Calculated properties

Cs2InBiI6 (space group Fm-3m, No. 225), -3% biaxial strain in the (111) plane | DFT (r2SCAN) | calculated E_gap: 0.52 eV
BaBi2HfO6 (space group R3, No. 146), +2.25% shear strain between [0001] and [1-100] | hybrid DFT (HSE06) | calculated E_gap: 4.07 eV
PuPd2Si2 (space group I4/mmm, No. 139) | r2SCAN+SOC | calculated E_gap: 0.00 eV
CeNi (space group Cmcm, No. 63), +1% uniaxial strain along [010] | HISS | calculated E_gap: 0.00 eV [experiment: unstrained CeNi (Cmcm): band gap 0 eV (a metal, no gap)]
FePt4PdAs (space group P4/mmm), on the lattice of FePt4PdP | N12 | calculated E_gap: 0.00 eV
Fe2WCSn (space group P4/mmm, No. 123) | optB86b-vdW+SOC | calculated E_gap: 0.00 eV
Fe4Pt5Ni (space group P4/mmm, No. 123), at 1.5 GPa | LAK | calculated E_gap: 0.00 eV
Mg2HgSe2Te (space group Cm) | hybrid DFT (HSE06) | calculated E_gap: 1.93 eV
Pb3ZnTe4 (space group R-3m) | hybrid DFT (HSE06) | calculated E_gap: 0.26 eV
Ti6O (space group P-31m), -3.6% biaxial strain in the (11-20) plane | DFT-PBEsol | calculated E_gap: 0.00 eV
ZnS2C2Se6F6 (space group R-3) | rev-vdW-DF2 | calculated E_gap: 0.00 eV
TlGaF6 (space group R-3), +3% biaxial strain in the (0001) plane | hybrid DFT (HSE06) | calculated E_gap: 4.85 eV
Sr2CaMgCl8 (space group Cmmm, No. 65), +1% biaxial strain in the (100) plane | MN12-SX | calculated E_gap: 5.78 eV
GaAlPAs (space group P3m1, No. 156) | hybrid DFT (HSE06) | calculated E_gap: 1.95 eV
PtNiF2 (space group R-3m, No. 166), +3.6% biaxial strain in the (0001) plane, other dimensions held | DFT (LDA) | calculated E_gap: 0.00 eV
Sc2TiN3 (space group Cmcm, No. 63) | HSE12s | calculated E_gap: 0.00 eV
Ti3Ag2 (space group I4/mmm, No. 139) | hybrid DFT (HSE06) | calculated E_gap: 0.00 eV
FePt2Zn (space group P4/mmm, No. 123), -1.2% biaxial strain in the (001) plane | DFT (LDA) | calculated E_gap: 0.00 eV
magnesium boronitride (space group P4/mmm, No. 123), -1% biaxial strain in the (001) plane | HSE12s | calculated E_gap: 1.49 eV
C4H8N3O4As (space group P1, No. 1), at 2 GPa | HSE06+D3(BJ) | calculated E_gap: 4.50 eV
Ga2Al2NP3 (space group P3m1, No. 156), +1.5% uniaxial strain along [0001] | B3PW91 | calculated E_gap: 1.22 eV
WNi4Al3 (space group I4/mmm, No. 139), -1% uniaxial strain along [001] | DFT-PBEsol | calculated E_gap: 0.00 eV
Li2V2Se3S (space group P3m1, No. 156) | hybrid DFT (HSE06) | calculated E_gap: 0.59 eV
HgZnSeTe (space group C2, No. 5), P1 order with 50% unlike pairs | hybrid DFT (HSE06) | calculated E_gap: 0.83 eV